As measured, C20H8N2S4 (P21/c) at ambient pressure has a volume of 11.75 Å³/atom (173 K, diffraction). Calculations on C₂₀H₈N₂S₄ [P2₁/c] (at 0.5 GPa) with rVV10 yield a volume of 11.2 Å³ per atom.
Calculations on cytosine monohydrate (C4H7N3O2) [P21/c] with DD-RSH-CAM yield a calculated band gap of 7.24 eV.
Calculations on Hf2InTe4 [P2/m] with GGA-PBEsol yield a density of states within about 0.2 eV of the Fermi level of 0.417 states/eV per atom.
Calculations on C16H4Cl4N4 [P-1] with r²SCAN+D3(BJ) yield a lattice constant a of 5.755 Å, a lattice constant b of 6.127 Å, a lattice constant c of 10.38 Å, a density of 1.867 g/cm³, a mean distance to the nearest neighbour of 1.318 Å and a shortest distance from H to its first shell of neighbours of 1.081 Å.
Calculations on Mg₂SnGeO₆ [C2/m] with GGA-PBEsol yield a formation energy of -2.07 eV per atom.
Calculations on chlorogermane (GeH₃Cl) [Cmc2₁] with r²SCAN+D3(BJ) yield an electron effective mass of 0.56 electron masses.
Calculations on In2Ga4TeS3Se2 [Cm] (+3% shear strain between [010] and [001]) with rev-vdW-DF2 yield an electron effective mass of 0.21 electron masses.
With optPBE-vdW, we obtain for Cu2HgSiS2TeSe [P1] (-4.5% biaxial strain in the (001) plane) a calculated smallest direct gap of 0.520 eV.
Calculations on ordered MnGa₀.₅Al₀.₅ [P4/mmm] with RPA@PBEsol (remark: doubtful: it includes the strain energy of another functional's geometry) yield a formation energy of -0.16 eV per atom.
With r²SCAN, we obtain for MnCoPd₂Ni₈ [P1̄] (+0.8% biaxial strain in the (001) plane) a longest distance from Pd to its first shell of neighbours of 2.626 Å and a strain normal to the (001) plane of -0.543 %.
With PBEsol+DMFT, we obtain for Mo₃VS₈ [P6̄m2] (+1.5% biaxial strain in the (0001) plane, other dimensions held) a largest lasting moment of a d shell in the paramagnet of 0.516 μB, a largest instantaneous moment of a d shell of 1.823 μB and a mass enhancement of the quasiparticles of 1.507.
Experiment gives unstrained C5H9NO6S (P-1) a volume of 10.08 Å³/atom (295 K, diffraction). With PET-OMAD-S+D3(BJ) (machine-learned potential), we obtain for C₅H₉NO₆S [P1̄] (+3% uniaxial strain along [001]) a volume of 9.4 Å³ per atom.